Hg11Ga4As4Br16 (C2/m): calculated and measured properties

Volume
- lab: 31.84 Å³/atom (diffraction)
- calculated, r2SCAN+rVV10: 31.89 Å³/atom